Q: What does DFT (LDA) give for lead titanate (PbTiO3) in No. 99 ((001) biaxial strain, ε = +3.6%)?
A: The average volume per atom is 12.4 Å³/atom.
In the lab, unstrained PbTiO3 (P4mm) shows a volume of 12.68 Å³/atom (298 K, diffraction).

Task: estimate the DFT (LDA) result for magnesium silicon nitride (MgSiN2) in No. 166.
Answer: relative energy E_rel (reference: Pna21 structure) 203.7 meV atom⁻¹

Q: What does DFT (PBE) give for rock-salt germanium carbide (remark: doubtful: it includes the strain energy of another functional's geometry)?
A: The relative energy E_rel (reference: R-3m structure) is 704.0 meV atom⁻¹.

Q: What does DFT (PBEsol) give for KSrCO3F in P-6m2 (+1.5% uniaxial strain along [0001], other dimensions held)?
A: The mean nearest-neighbor separation is 1.843 Å, the shortest O–neighbor distance in the first coordination shell is 1.298 Å and the longest O–neighbour distance in the first coordination sphere is 1.298 Å.

Q: What does RPBE give for 2H-gallium antimonide (remark: doubtful)?
A: The elastic stiffness c44 is 23.32 GPa, the isotropic Poisson ratio (VRH) is 0.241, the H_V (empirical estimate) is 3.991 GPa, the polycrystalline longitudinal elastic wave velocity v_l is 3.919 km/s, the v_t (polycrystal) is 2.289 km/s and the Debye temperature from elastic constants is 239.3 K.
Experimentally, GaSb (F-43m) has a Poisson's ratio of 0.248 (isotropic average of measured elastic constants), a longitudinal speed of sound of 4.3 km/s, a transverse speed of sound of 2.52 km/s and a Debye temperature of 265 K (bulk value). Experimentally, GaSb (zincblende, F-43m) has a hardness of 450 kgf/mm².

Task: estimate the hybrid DFT (HSE06) result for sarcopside-type Ni3P2O8 in P21/c.
Answer: calculated E_gap 4.96 eV
In experiments on it, the band gap is 4.74 eV (powder, diffuse reflectance).

Q: What does DFT (LDA) give for AgS in No. 15?
A: The mean bond length between the S site and its 3 nearest neighbours is 2.435 Å.

Q: What does DFT (LDA) give for Pt3Pd4NiSi8 in No. 6 (+1.5% strain applied along the [100] axis)?
A: The longest Pt–neighbour distance in the first coordination sphere is 2.885 Å and the average transverse strain is -0.491 %.

Task: estimate the WC result for a sheet of TaAsCl (+3.2% uniaxial strain along a shortest lattice vector, other dimensions held).
Answer: density of states within about 0.2 eV of the Fermi energy 0.607 states/eV per atom

Q: What does DFT (PBEsol) give for La3ScO6 in Cm (on the lattice of La3YO6)?
A: The calculated E_gap is 3.59 eV.

Task: estimate the DFT (r2SCAN) result for Cd4HgTe5 in Imm2 (+1.5% uniaxial strain along [100]).
Answer: hole effective mass m_h* harmonically averaged over directions 0.179 m_0, strain energy 0.883 meV atom⁻¹ and uniaxial stress (+ tensile, − compressive) 0.582 GPa

Task: estimate the GFN1-xTB (tight binding) result for Ti4CN3 in Pm-3m (-0.5% uniaxial strain along [110]).
Answer: strain energy 0.136 meV atom⁻¹ and uniaxial stress (+ tensile, − compressive) -1.521 GPa